C5H4N4O (P21/c): theory against experiment

### Volume
| source | value | notes |
|---|---|---|
| r2SCAN+rVV10 | 9.45 Å³/atom | calculated |
| lab | 10.12 Å³/atom | 292 K, diffraction |
| lab | 9.87 Å³/atom | 123 K, diffraction |